We ran DFT-PBE on scandium orthoaluminate (ScAlO₃) (space group R3c) and found that its hole conductivity effective mass (directional harmonic mean) is 1.095 m0, its isotropic shear modulus μ (Hill approximation) is 98.35 GPa, its Hill Young's modulus E_H is 249.1 GPa, its elastic tensor component C11 is 363.3 GPa, its elastic tensor component C12 is 163.8 GPa and its elastic tensor component C13 is 89.30 GPa. Measurements on ScAlO3 (perovskite, Pnma) find a shear modulus of 140 GPa (isotropic aggregate).
When a neutral Se-on-S antisite in MoSSe (space group P-6m2) (under +2% of biaxial strain in the (0001) plane, 24-atom cell) is calculated with GFN1-xTB (tight binding), the calculated widest band gap in the vicinity of the Fermi level is 0.945 eV and the calculated energy separation between the highest filled and lowest empty states is 0.945 eV. Measurements on MoSSe (P3m1) find an optical gap of 1.78 eV (film, 1 layer, 0 K, photoluminescence of the neutral exciton).
When Cl2 Cu2 P2 W1 (space group Fmm2) is calculated with PBE+D3(BJ) (remark: without LO-TO splitting), the highest optical phonon frequency at Γ is 450 cm-1.
We ran HSE06@PBE on Cl3 Ga4 N3 (space group Cm) and found that its calculated minimum direct band gap is 3.438 eV.
When a neutral Ge vacancy (5-fold site) in LaRhGe3 (space group Fmm2) (under +1.2% of biaxial strain in the (110) plane (on the ordered crystal's own axes), 25-atom cell, from the pure elements) is calculated with DFT (r2SCAN) (remark: doubtful: it includes the strain energy of another functional's geometry), the ΔE_f is 1.64 eV.
When the (112̄0) facet of ordered GaP₀.₅As₀.₅ (space group R3m) (slab thickness = 7.8 Å) is calculated with DFT (LDA), the average nearest-neighbor distance ⟨d_NN⟩ is 2.347 Å, the separation of the film's two opposite outermost atomic planes is 6.503 Å and the separation of the closest pair of atoms is 2.299 Å.
When a nanosheet of ordered Sn₀.₅Ge₀.₅Te₀.₂₅Se₁.₇₅ is calculated with hybrid DFT (HSE06), the calculated band gap is 0.51 eV.
When trigonal platinum dibismuthide (space group P31m) is calculated with DFT-PBE, the N(E) within ~0.4 eV of E_F is 0.423 states/eV per atom.
We ran DFT (LDA) on a (10-10) film of InN (about 12 Å thick) and found that its calculated minimum direct band gap is 0.281 eV.
We ran DFT-PBE on Ir1 Ru1 (space group R3̄m) and found that its N(E) within ~0.2 eV of E_F is 0.966 states/eV per atom and its average band velocity magnitude at E_F is 6.198 10⁵ m/s.
We ran PET-OMat-S (machine-learned potential) on neutral antisite aluminum on the indium sublattice in Al1 In1 N3 Sc1 (space group P3m1) (24-atom host supercell, chemical potentials taken from the elemental phases) and found that its ΔE_f is -2.49 eV.
We ran MACE-MPA-0 (machine-learned potential) on PtIr3Ge2Si2 (space group Pm) and found that its θ_D^el is 331.8 K.
When tetragonal barium iron arsenide (space group I4/mmm) is calculated with DFT-PBE, the N(E) within ~0.2 eV of E_F is 0.619 states/eV per atom.
When a neutral Na interstitial in KNa4Cl5 (space group C2/m) (30-atom cell) is calculated with rSCAN (remark: doubtful: the moment doesn't fit the electron count, so bands are partly filled on this k-mesh), the calculated widest band gap in the vicinity of the Fermi level is 5.195 eV and the calculated energy separation between the highest filled and lowest empty states is 0.000 eV.
When C1 N2 Nb4 Ta2 (space group C2) is calculated with WC (remark: doubtful: it includes the strain energy of another functional's geometry), the enthalpy of formation is -0.91 eV atom⁻¹.
When the (001) facet of marcasite-type chromium diantimonide (slab thickness = 4.7 Å) is calculated with DFT-PBE, the net spin moment is 1.14 μB/atom.